Computed values

Task: estimate the PET-MAD-S 1.6 (machine-learned potential) result for Cu<sub>3</sub>ZrHf [Cmcm].
Answer: average volume per atom 16 Å3/atom

Task: estimate the MS2 result for the (110) surface of GeTe [P4/m] (13.8 Å film).
Answer: surface energy γ 0.2 J/m2

Task: estimate the HSE06 result for Sr-site Sc in antiferrodistortive TiSrO<sub>3</sub> (1 in 8) (remark: doubtful).
Answer: M<sub>tot</sub> per cell 0.251 Bohr magnetons and largest single-site spin moment (m<sub>max</sub>) 0.026 Bohr magnetons

Q: What does PBEsol give for Ti-site Mg in Co<sub>3</sub>TaTi<sub>2</sub> [P4/mmm] (1 in 8)?
A: The cell length a is 2.862 Å, the c-axis lattice parameter is 9.447 Å, the avg. dopant–NN distance (8 neighbors) is 2.548 Å and the ΔV/V (per-atom volumes) is -0.034 %.

Q: What does HSE06 give for a neutral Mg-on-Cd antisite in Mg2CdZnTe4 [R3m] (32-atom cell, from the pure elements)?
A: The formation energy is -0.9 eV.

Q: What does MVS give for the (010) surface of SnSi<sub>8</sub>C [Cm] (3.7 Å film)?
A: The EA is 4.5 eV.

Q: What does PBEsol give for the (001) surface of RuCs<sub>4</sub>O<sub>4</sub> [I4/m] (5.9 Å film) (remark: not the ground state)?
A: The surface energy γ is 0.2 J/m2.

Task: estimate the OFR2 result for CaSrSi<sub>4</sub> [I-4m2].
Answer: DOS within ~0.4 eV of E<sub>F</sub> 0.290 states/eV per atom

Q: What does LDA give for the (100) surface of RhCaSi [P4/nmm] (4.1 Å film) (remark: doubtful: it includes the strain energy of another functional's geometry)?
A: The surface energy γ is 1.4 J/m2.

Task: estimate the r²SCAN+rVV10 result for the (100) surface of SnCu<sub>2</sub>Ca<sub>2</sub> [C2/c] (14.1 Å film).
Answer: DOS within ~0.2 eV of E<sub>F</sub> 0.410 states/eV per atom

Task: estimate the r²SCAN+SOC result for the (100) surface of RuSrGe<sub>3</sub> [I4mm] (13.3 Å film).
Answer: workfunction 3.8 eV

Task: estimate the r²SCAN result for TiVO3 [P21/m].
Answer: average volume per atom 10 Å3/atom

Task: estimate the HSE06 result for the (11-20) surface of FrRuF6 [R-3m] (8.1 Å film).
Answer: largest single-site spin moment (m<sub>max</sub>) 1.881 Bohr magnetons

Q: What does PET-OMAD-S (machine-learned potential) give for the (110) surface of SnCdPb<sub>2</sub>Te<sub>4</sub> [P4mm] (12.6 Å film)?
A: The surface energy γ is 0.2 J/m2.

Task: estimate the rVV10 result for Pd substituting for Cu in TlCuS [P4/nmm] (1 in 8).
Answer: substitution energy 0.0 eV

Q: What does r²SCAN give for Rh<sub>3</sub>Ti<sub>5</sub> [P6<sub>3</sub>/mcm]?
A: The DOS within ~0.4 eV of E<sub>F</sub> is 1.086 states/eV per atom.

Q: What does PBEsol give for the (110) surface of wolframite-type MoMgO<sub>4</sub> (7.2 Å film)?
A: The calculated energy gap is 3.0 eV.
When MoMgO4 (C2/m) is measured, the optical gap is 4.97 eV (the energy at which the edge's Urbach tails converge, from 100 to 500 K, by optical absorption, on a single crystal).

Q: What does r²SCAN give for the (10-11) surface of W<sub>3</sub>V<sub>4</sub>Ti<sub>2</sub> [P-3m1] (10.2 Å film) (remark: doubtful)?
A: The mean nearest-neighbour distance is 2.569 Å, the film thickness (nucleus to nucleus) is 9.646 Å and the shortest nearest-neighbor distance is 2.509 Å.

Q: What does HSE06 give for neutral interstitial In in AlIn<sub>3</sub>PAs<sub>3</sub> [Pm] (32-atom cell)?
A: The calculated widest band gap in the vicinity of the Fermi level is 0.528 eV and the calculated gap between the highest occupied and lowest unoccupied levels is 0.000 eV.

Q: What does AM05 give for Pd<sub>2</sub>BaGe [P6<sub>3</sub>/mmc]?
A: The DOS within ~0.4 eV of E<sub>F</sub> is 0.567 states/eV per atom.

Q: What does HISS give for the (010) surface of Na<sub>3</sub>Sr<sub>2</sub>CaSb<sub>2</sub>Bi [Amm2] (7.0 Å film)?
A: The ionisation energy is 3.2 eV.

Q: What does HSE06 give for the (110) surface of AgPtLa<sub>2</sub>Mg<sub>4</sub> [Amm2] (5.8 Å film)?
A: The calculated energy gap is 0.0 eV.

Q: What does r²SCAN+rVV10 give for the (110) surface of cubic BP (4.8 Å film) (remark: doubtful: it includes the strain energy of another functional's geometry)?
A: The surface energy γ is 2.3 J/m2.

Q: What does MACE-MPA-0 (machine-learned potential) give for CsRbPtC2 [P3m1] (remark: without LO-TO splitting)?
A: The maximum zone-center phonon frequency (no LO-TO splitting) is 1766 cm^-1.

Q: What does r²SCAN+rVV10 give for the (11-20) surface of ZnVSrF<sub>6</sub> [P312] (5.4 Å film)?
A: The magnetic moment is 0.3 μ_B/atom.

Task: estimate the LDA result for the (110) surface of Fe5AlSi4 [P4/mmm] (7.8 Å film) (remark: doubtful: it includes the strain energy of another functional's geometry).
Answer: surface energy γ 2.6 J/m2

Task: estimate the PBEsol result for Pt-site Au (site 1 of 3) in AlPt<sub>5</sub> [Cmmm] (1 in 30).
Answer: DOS within ~0.4 eV of E<sub>F</sub> 0.707 states/eV per atom

Task: estimate the HISS result for W<sub>3</sub>V<sub>3</sub>N<sub>4</sub> [P4mm].
Answer: DOS within ~0.4 eV of E<sub>F</sub> 0.361 states/eV per atom

Q: What does optB88-vdW give for a neutral Zr-site vacancy in ZrS<sub>2</sub>I<sub>2</sub> [C2/m] (30-atom cell, from the pure elements) (remark: doubtful: it includes the strain energy of another functional's geometry)?
A: The formation energy is 6.7 eV.

Task: estimate the PET-MAD-S 1.6 (machine-learned potential) result for a neutral Sc-site vacancy in InSc<sub>2</sub>Mg [Pmmm] (32-atom cell, from the pure elements).
Answer: formation energy 1.7 eV

Task: estimate the r²SCAN result for the (001) surface of RhCa<sub>2</sub>F<sub>8</sub> [C2/m] (4.2 Å film).
Answer: ionisation energy 8.3 eV

Task: estimate the HSE06 result for the (10-10) surface of Sc3Au2CuZn3 [P-62m] (6.1 Å film).
Answer: DOS within ~0.2 eV of E<sub>F</sub> 0.636 states/eV per atom